monoclinic SnNbO4 in Cm, #8 | HSE06 | calculated smallest valence-to-conduction band separation at the same k-point 2.32 eV
BeO in F-43m | HSE06 | calculated smallest valence-to-conduction band separation at the same k-point 9.47 eV; vs expt.: BeO (P63mc): band gap = 10.6 eV
Li3Mg5PbBi3 in R3m | HSE06 | calculated smallest valence-to-conduction band separation at the same k-point 0.49 eV | calculated band gap with SOC 0.00 eV
orthorhombic silver gallate (AgGaO2) in Pna21, #33 | r2SCANh | calculated smallest valence-to-conduction band separation at the same k-point 1.64 eV | calculated band gap with SOC 1.48 eV | D_calc 6.42 g cm⁻³ | energy relative to the most stable decomposition products 72 meV per atom; vs expt.: band gap = 2.18 eV (β, cristobalite structure), band gap = 2.1 eV (β)
monoclinic GeSiSe3 in C2/m, #12 | HSE06 | calculated smallest valence-to-conduction band separation at the same k-point 1.63 eV | D_calc 4.02 g cm⁻³ | energy relative to the most stable decomposition products 85 meV per atom
MgAl2S4 in Pnma | HSE06 | calculated smallest valence-to-conduction band separation at the same k-point 4.05 eV; vs expt.: band gap = 4.14 eV (single crystal, 300 K, optical energy gap)
orthorhombic CaZnGeO4 in Pnma, #62 | r2SCAN+U | calculated smallest valence-to-conduction band separation at the same k-point 3.21 eV
linnaeite (cobalt(II,III) sulfide) | r²SCAN | calculated smallest valence-to-conduction band separation at the same k-point 0.63 eV
orthorhombic ordered Ga0.2Al0.8Sb in Imm2, #44 | HSE06 | calculated smallest valence-to-conduction band separation at the same k-point 1.85 eV | calculated band gap with SOC 1.38 eV; vs expt.: Ga0.2Al0.8Sb (alloy, F-43m): band gap = 1.49 eV (300 K, cast ingot, p-type 8.6e17 to 2.8e18 cm-3, optical)
monoclinic Cu2MgSiSe3S in Cm, #8 | HSE06 | calculated smallest valence-to-conduction band separation at the same k-point 2.22 eV | calculated band gap with SOC 2.19 eV | D_calc 4.36 g cm⁻³ | energy relative to the most stable decomposition products 7 meV per atom
tetragonal ordered Mg0.5Hg0.25Zn0.25S in I-42m, #121 | HSE06 | calculated smallest valence-to-conduction band separation at the same k-point 2.80 eV | calculated band gap with SOC 2.78 eV
monoclinic RbLiCdO2 in C2/m, #12 | HSE06 | calculated smallest valence-to-conduction band separation at the same k-point 2.86 eV | calculated band gap with SOC 2.86 eV
triclinic BiMnO(AsO4) in P-1, #2 | HSE06 | calculated smallest valence-to-conduction band separation at the same k-point 3.71 eV | D_calc 6.17 g cm⁻³ | energy relative to the most stable decomposition products -29 meV per atom
monoclinic Ag2CdSiTeSe3 in Cm, #8 | HSE06 | calculated smallest valence-to-conduction band separation at the same k-point 1.26 eV | calculated band gap with SOC 1.19 eV
Sb5Se5S2 in P1 | r²SCAN | calculated smallest valence-to-conduction band separation at the same k-point 1.18 eV | calculated band gap with SOC 0.80 eV
cubic samarium pyrosilicate (Sm2Si2O7) in Fd-3m, #227 | HSE06 (remark: 4f levels left out) | calculated smallest valence-to-conduction band separation at the same k-point 6.60 eV
tetragonal K2TeCl4 in I4/mmm, #139 | HSE06 | calculated smallest valence-to-conduction band separation at the same k-point 3.10 eV | calculated band gap with SOC 2.97 eV
trigonal SrAlSiH in P3m1, #156 | HSE06 | calculated smallest valence-to-conduction band separation at the same k-point 1.72 eV | calculated band gap with SOC 1.13 eV; vs expt.: band gap = 0.63 eV (powder, optical absorption)
monoclinic InSbTe3 in P21/m, #11 | r2SCANh | calculated smallest valence-to-conduction band separation at the same k-point 0.29 eV | D_calc 6.15 g cm⁻³ | energy relative to the most stable decomposition products 34 meV per atom
rhombohedral Sr3Ga2O6 in R-3c, #167 | HSE06 | calculated smallest valence-to-conduction band separation at the same k-point 4.57 eV | calculated band gap with SOC 4.56 eV | D_calc 4.65 g cm⁻³ | energy relative to the most stable decomposition products 20 meV per atom
triclinic Ge2As2O7 in P-1, #2 | HSE06 | calculated smallest valence-to-conduction band separation at the same k-point 5.45 eV | calculated band gap with SOC 5.43 eV | D_calc 3.38 g cm⁻³ | energy relative to the most stable decomposition products 40 meV per atom
orthorhombic dirubidium trisulfide (Rb2S3) in Cmc21, #36 | HSE06 | calculated smallest valence-to-conduction band separation at the same k-point 2.46 eV | calculated band gap with SOC 2.39 eV
rhombohedral ordered PbSe0.25S0.75 in R-3m, #166 | HSE06 | calculated smallest valence-to-conduction band separation at the same k-point 0.78 eV | calculated band gap with SOC 0.26 eV
Cu2MgSiSe2S2 in C2 | HSE06 | calculated smallest valence-to-conduction band separation at the same k-point 2.48 eV | D_calc 4.07 g cm⁻³ | energy relative to the most stable decomposition products 8 meV per atom